Calculated properties

As measured, unstrained SiC (cubic, F-43m) has a smallest direct gap of 6.0 eV (300 K). HSE06@PBE gives beta-SiC (+1% biaxial strain parallel to (111), zero out-of-plane strain) a theoretical minimum direct band gap of 5.674 eV.
LDA (VWN) gives Si2CGe (P3m1) (-1.2% uniaxial strain along [0001]) a density of electronic states g(E) within roughly 0.2 eV on either side of the Fermi level of 0.212 states/eV per atom and a Fermi-surface average of v_F of 4.704 10⁵ m/s.
PBE predicts that MgZn2O3 (Imm2) has an electron effective mass of 0.23 mₑ.
r2SCAN predicts that Si4C3Ge (Amm2) (ε_[001] = +2%, uniaxial) has a maximum distance from Ge to its first-shell neighbors of 2.234 Å and a strain averaged over the two transverse directions of -0.485 %.
mBJ gives Y3AlO6 (R3) (remark: doubtful) a reciprocal of the direction-averaged inverse hole effective mass of 2.721 mₑ.
MACE-MPA-0 (machine-learned potential) gives RhO2 (Fm-3m) an E − E_rutile of 285.7 meV atom⁻¹.
In experiments on ZrO2 (α, monoclinic, P21/c), the formation enthalpy is -263.04 kcal/mol (single crystal, 298.15 K). LDA gives anatase-type ZrO2 a ΔH_f of -3.81 eV/atom.
PBE gives SrPbTi2O6 (Pmm2) a cell length a of 3.821 Å, a b-axis length of 7.679 Å, a lattice constant c of 4.721 Å, a D_calc of 5.832 g/cm3, an average nearest-neighbour interatomic distance of 1.997 Å and a minimum first-shell coordination distance d_min of Ti of 1.759 Å.
PET-OMat-S (machine-learned potential) predicts that ordered YAl2.5Ga0.5N4 (P4/mmm) has a softest optical mode frequency at q = 0 (negative if unstable) of -243.4 1/cm.
LDA gives SnMgO2 (P4mm) a theoretical minimum direct band gap of 1.483 eV.
rev-vdW-DF2 gives ordered PtS0.5Se0.5Te (Pm) ((001) biaxial strain, ε = -1%) a cell volume per atom of 21.6 Å^3/atom.
PBEsol predicts that a 2D sheet of VS2 (constrained to the MoS2 lattice) (remark: doubtful: the smearing may have much effect on the result) has a magnetic moment of 0.29 μ_B/atom.
LDA predicts that ZnSnO2 (P21/m) has a reciprocal of the direction-averaged inverse hole effective mass of 1.037 mₑ.
Experimentally, CdS (hexagonal, P63mc) has a bulk modulus of 59 GPa (polycrystal, 293 K). PET-OMAD-S (machine-learned potential) predicts that zinc-blende CdS has a bulk elastic modulus of 60 GPa.
PBEsol predicts that HfNbNi2 (P4/mmm) (at p = 6 GPa) (remark: without LO-TO splitting) has a highest-frequency Γ mode without LO–TO splitting of 211 1/cm.
PET-OMat-S (machine-learned potential) gives Mo3ZnN (Pm-3m) a softest optical mode frequency at q = 0 (negative if unstable) of -35.29 1/cm.
PBE predicts that Na5MnSO2 (P4/mmm) has a largest single-site spin moment (m_max) of 3.756 Bohr magnetons.
GFN1-xTB (tight binding) gives Mo4S3Se4Te (Cm) an electron effective mass of 0.79 mₑ.
HSE06 predicts that NiHgF3 (Pm-3m) (FM) has a theoretical VBM–CBM gap of 0.00 eV.
SevenNet-l3i5 (machine-learned potential) gives CaAl2HfO6 (I-42m) a softest optical mode frequency at q = 0 (negative if unstable) of -232.1 1/cm.
vdW-DF-cx gives KCaCO3F (P-6m2) a theoretical VBM–CBM gap of 4.58 eV.
PBE+D3(BJ) gives ordered InTe0.5Se0.5 (R3m) ((0001) biaxial strain, ε = -4.5%) a reciprocal of the direction-averaged inverse hole effective mass of 0.273 mₑ, a strain-induced change in total energy of 29.99 meV atom⁻¹ and an average in-plane stress (σ_xx + σ_yy)/2 (tensile > 0) of -3.554 GPa.
MACE-MPA-0 (machine-learned potential) predicts that Mn6IrNiN2 (P4/mmm) has an elastic tensor component C44 of 104.1 GPa.
In experiments on unstrained KSrCO3F (P-6m2), the volume is 16.07 Å³/atom (293 K, diffraction). PET-MAD-S 1.6 (machine-learned potential) gives KSrCO3F (P-6m2) ((11-20) biaxial strain, ε = +2%) a cell volume per atom of 16.4 Å^3/atom.